Calculated properties

PET-OMat-S (machine-learned potential) gives K2YbCl4 [No. 139] an average volume per atom of 32 Å³ per atom.
GGA-PBEsol predicts that TiGaSi [No. 63] (uniaxial strain ∥ [010]: +0.8%) has a density of electronic states g(E) within roughly 0.2 eV on either side of the Fermi level of 0.519 states/eV per atom, a total energy per atom referenced to zero strain of 0.518 meV/atom and a uniaxial normal stress (compression negative) of 1.296 GPa.
SevenNet-l3i5 (machine-learned potential) gives NaLiZnTe2 [No. 156] an E_f of -0.8 eV per atom.
r²SCAN predicts that TiTaCSi [Pmm2] has an average volume per atom of 14 Å³ per atom.
PET-MAD-S 1.6 (machine-learned potential) gives TaRh2Al3 [No. 123] an average volume per atom of 14 Å³ per atom.
OFR2 gives Sr2Ni3P4 [No. 115] (remark: doubtful: it includes the strain energy of another functional's geometry) an E_f of -0.8 eV per atom.
PET-OMat-S+D3(BJ) (machine-learned potential) predicts that BFCl2 [No. 63] (at 1.5 GPa) has a softest optical mode frequency at q = 0 (negative if unstable) of 37.33 cm-1.
EAM (force field) predicts that MoWFe8 [Cmmm] has a bulk modulus B of 185 GPa.
DFT-LDA gives SnGe3 [P-4m2] (+1% biaxial strain in the (001) plane, other dimensions held) a density of electronic states g(E) within roughly 0.2 eV on either side of the Fermi level of 0.075 states/eV per atom, a total energy per atom referenced to zero strain of 2.251 meV/atom and a mean in-plane normal stress in the tension-positive convention of 1.321 GPa.
HSE predicts that PdInO2 [No. 194] (remark: doubtful: it includes the strain energy of another functional's geometry) has an E_f of -1.0 eV per atom.
HSE predicts that ordered Mg0.6Zn0.4O [No. 71] (at 2 GPa) has a calculated energy gap of 4.6 eV.
OFR2 gives HfZrTi4 [No. 71] a density of electronic states g(E) within roughly 0.4 eV on either side of the Fermi level of 1.052 states/eV per atom.
rev-vdW-DF2 predicts that Ti2MoRu [No. 123] has an E_f of -0.4 eV per atom.
GGA-PBEsol predicts that CdSiPBi [I212121] (+2.4% uniaxial strain along [010]) (remark: without LO-TO splitting) has a top zone-centre optical mode of 413 cm-1.
MACE-MPA-0 (machine-learned potential) gives NiAs-type barium oxide ((11-20) plane strained biaxially by -1%) a softest optical mode frequency at q = 0 (negative if unstable) of 79.47 cm-1.
As measured, Tl3TaS4 (I-43m) has a volume of 28.20 Å³/atom (diffraction). WC gives Tl3TaS4 [I-43m] an average volume per atom of 27 Å³ per atom.
r2SCAN+SOC gives Hf4CN [No. 119] a density of electronic states g(E) within roughly 0.2 eV on either side of the Fermi level of 0.362 states/eV per atom.
r²SCAN predicts that TaSi7C2Ge6 [Imm2] has a theoretical density of 4.648 g cm⁻³, a mean NN distance of 2.182 Å, a lattice parameter a of 7.492 Å, a cell parameter along the b axis of 7.566 Å, a lattice constant c of 10.55 Å and an average nearest-neighbor distance at the 4-coordinate Ta site of 2.440 Å.
BEEF-vdW gives BiSbGeO5 [Cm] (+2.4% uniaxial strain along [001]) a total energy per atom referenced to zero strain of 2.066 meV/atom and a uniaxial normal stress (compression negative) of 2.063 GPa.
SCAN predicts that HfIrCu4 [F-43m] has an average volume per atom of 13 Å³ per atom.
GGA-PBEsol predicts that IrNiSi4 [R-3m] has an E_f of -0.5 eV per atom.
BEEF-vdW gives Sc6AlSn [No. 123] an E_f of -0.3 eV per atom.
MACE-MPA-0 (machine-learned potential) predicts that Mg3Sc2Os [No. 123] has a softest optical mode frequency at q = 0 (negative if unstable) of 82.84 cm-1.
r²SCAN gives Ti4AlC2Se [P-6m2] a ρph(300 K) in the ab plane of 13.98 uOhm cm, a phonon-limited resistivity along the c axis at room temperature of 34.81 uOhm cm, a λ of 0.127 and an electronic mean free path at room temperature of 16.29 nm.